DFT results

| Formula | Space group | Case | experimental value | Method | Result |
|---|---|---|---|---|---|
| ordered In0.25Ga0.75S | R3m, no. 160 | Sn-on-Ga substitution (site 1 of 3), 1 in 12 | - | r2SCAN+D3(BJ) | unit-cell parameter a 3.689 angstrom; unit cell dimension c 47.22 angstrom; ⟨dNN⟩ (dopant site, 4-fold coordination) 2.581 angstrom; relative change in mean atomic volume 2.007 % |
| MgCd4SeTe4 | Cm | - | - | r2SCAN | unit-cell parameter a 15.13 angstrom; b lattice parameter 4.571 angstrom; unit cell dimension c 11.17 angstrom; interaxial angle β in the conventional cell 119.7 degrees |
| ordered In0.25Ga0.75P0.5Sb0.5 | P-4m2, no. 115 | - | - | r2SCAN | unit-cell parameter a 4.179 angstrom; unit cell dimension c 11.81 angstrom |
| YNiP2 | I-4m2 | As substituting for P, 1 in 18 | - | r2SCAN | unit-cell parameter a 3.818 angstrom; unit cell dimension c 9.157 angstrom; ⟨dNN⟩ (dopant site, 3-fold coordination) 2.339 angstrom; relative change in mean atomic volume 0.706 % |
| Au2 Ni3 Sn2 | R-3m, no. 166 | - | - | r2SCAN | unit-cell parameter a 4.320 angstrom; unit cell dimension c 20.40 angstrom |
| I1 O1 Rb3 | P63/mmc, no. 194 | Br-on-I substitution, 1 in 6 | - | r2SCAN | unit-cell parameter a 7.726 angstrom; unit cell dimension c 6.983 angstrom; ⟨dNN⟩ (dopant site, 18-fold coordination) 4.266 angstrom; relative change in mean atomic volume -1.564 % |
| Ag3Cu2 | P4/mmm | Zn substituting for Ag (next to 12 Ag), 1 in 24 | - | r2SCAN | unit-cell parameter a 2.835 angstrom; unit cell dimension c 18.50 angstrom; ⟨dNN⟩ (dopant site, 12-fold coordination) 2.866 angstrom; relative change in mean atomic volume -0.533 % |
| YRh2Sn | P4/mmm | Pb substituting for Sn, 1 in 8 | - | r2SCAN | unit-cell parameter a 4.476 angstrom; unit cell dimension c 3.631 angstrom; ⟨dNN⟩ (dopant site, 12-fold coordination) 3.013 angstrom; relative change in mean atomic volume 0.526 % |
| Heusler TiCo2Al | Fm-3m, no. 225 | Ta-on-Co substitution, 12.5% Ta | - | PBEsol | unit-cell parameter a 5.862 angstrom; ⟨dNN⟩ (dopant site, 8-fold coordination) 2.602 angstrom; relative change in mean atomic volume 5.289 % |
| Au1 Li7 N2 | Cmmm, no. 65 | C-on-N substitution, 1 in 12 | - | r2SCAN | unit-cell parameter a 6.408 angstrom; b lattice parameter 10.44 angstrom; unit cell dimension c 3.856 angstrom; ⟨dNN⟩ (dopant site, 7-fold coordination) 2.096 angstrom; relative change in mean atomic volume 1.222 % |
| barium zirconate (BaZrO3) | Imma, no. 74 | Pb-on-Ba substitution, 1 in 8 | - | PBEsol | unit-cell parameter a 5.905 angstrom; b lattice parameter 8.332 angstrom; unit cell dimension c 5.911 angstrom; ⟨dNN⟩ (dopant site, 12-fold coordination) 2.980 angstrom; relative change in mean atomic volume -0.242 % |
| Co1 S6 Ti3 | R-3, no. 148 | - | - | r2SCAN | unit-cell parameter a 5.852 angstrom; unit cell dimension c 16.70 angstrom; ρ_calc 3.972 g/cm³; mean nearest-neighbor separation 2.354 angstrom; shortest interatomic distance d_min 2.325 angstrom |
| gallium niobate (GaNbO4) | C2/m, no. 12 | - | a = 12.66, b = 3.792, c = 6.615 Å (diffraction, on the paper's own axes) | HSE06 | unit-cell parameter a 12.48 angstrom; b lattice parameter 3.784 angstrom; unit cell dimension c 6.606 angstrom; interaxial angle β in the conventional cell 107.9 degrees |
| mitrofanovite Pt3Te4 | R-3m | - | a = 3.987, c = 35.361 Å (powder X-ray diffraction) | r2SCAN | unit-cell parameter a 4.009 angstrom; unit cell dimension c 36.90 angstrom |
| Cu2 Ge1 O4 | C2/c, no. 15 | S-on-O substitution, 1 in 16 | - | r2SCAN | unit-cell parameter a 7.942 angstrom; b lattice parameter 7.935 angstrom; unit cell dimension c 6.414 angstrom; ⟨dNN⟩ (dopant site, 3-fold coordination) 2.181 angstrom; relative change in mean atomic volume 6.178 % |
| cinnabar-type mercury selenide | - | Si-on-Se substitution, 16.7% Si | - | r2SCAN+D3(BJ) | unit-cell parameter a 4.176 angstrom; unit cell dimension c 9.759 angstrom; ⟨dNN⟩ (dopant site, 2-fold coordination) 2.513 angstrom; relative change in mean atomic volume -4.547 % |